Computed values

Crystal  Space group  System  Method  Average volume per atom [Å³/atom]  measured
Ag  Im-3m  at 10 GPa  rSCAN  16.1  Ag (Fm-3m) at ambient pressure: volume 16.87 Å³/atom (diffraction)
Mn4PdPtNi4  P4/m, No. 83  -  GGA-PBEsol  12.4  -